orthorhombic Cu2CrSiSe4 (space group #31), (100) biaxial strain, ε∥ = +3.6%, ε⊥ = 0
functional: vdW-DF2
electronic density of states near the Fermi level (within about 0.4 eV): 0.406 states/eV per atom
spin polarization around the Fermi energy: 96.52 %
maximum site-projected spin moment: 3.643 μB

fluorite-type magnesium fluoride
functional: DD-r2SCANH
theoretical E_gap: 12.40 eV
observed: MgF2 (P42/mnm): band gap 12.0 eV

tetragonal Li2PbCrO4 (space group #121)
functional: LC-ωPBE
magnetic moment: 0.25 Bohr magnetons per atom

rhombohedral CH6F6N3Sb (space group #166)
functional: HSE06+D3
theoretical E_gap: 4.66 eV

tetragonal CClN (space group #107), at p = 4 GPa
functional: rVV10
lowest zone-center optical phonon frequency (negative if imaginary): 197.2 cm-1

tetragonal Mn2Fe3Pt2Ni3 (space group #123)
functional: PET-OMat-S (machine-learned potential)
remark: not the ground state
E_f: -0.11 eV per atom

trigonal ordered Hf0.2Ti0.8S2 (space group #164), biaxial ε∥ = -3%, (0001) plane
functional: rVV10
electronic density of states near the Fermi level (within about 0.4 eV): 0.219 states/eV per atom

orthorhombic CsNpAgS3 (space group #63), biaxial ε∥ = +2.4%, (001) plane
functional: DFT (PBEsol)
lattice parameter along the a axis: 4.149 Å
unit-cell parameter b: 15.46 Å
length of lattice vector c: 10.20 Å
crystallographic density Dx: 5.830 g/cm3
nearest-neighbor distance averaged over all atoms: 2.680 Å
shortest Ag nearest-neighbour distance: 2.442 Å
observed: CsNpAgS3 (Cmcm): a = 4.077 Å (single crystal, 100 K, single-crystal X-ray diffraction, on the paper's own axes)

trigonal HfTa3Si2C6 (space group #156)
functional: hybrid DFT (HSE06)
remark: doubtful: it includes the strain energy of another functional's geometry
E_f: -0.05 eV per atom

monoclinic SrWAs3 (space group #12)
functional: hybrid DFT (HSE06)
electronic density of states near the Fermi level (within about 0.2 eV): 0.270 states/eV per atom

hexagonal Mo2CrN (space group #194)
functional: SevenNet-0 (machine-learned potential)
arithmetic mean of the Voigt and Reuss shear moduli: 27.15 GPa
VRH Young's modulus: 78.81 GPa
elastic constant C11: 341.6 GPa
elastic constant C12: 290.8 GPa
elastic constant C13: 164.8 GPa
elastic constant C33: 501.5 GPa

trigonal BaLaO6I (space group #149), fixed BaLuO6I cell
functional: hybrid DFT (HSE06)
CBM effective mass: 0.62 m_0